Simulation summary

Compound  Symmetry  System  measured  Functional  Volume [Å³/atom]
rocksalt SnS  Fm-3m  1.5 GPa  SnS (Fm-3m) at ambient pressure: volume = 24.39 Å³/atom (diffraction)  DFT-PBEsol  23.2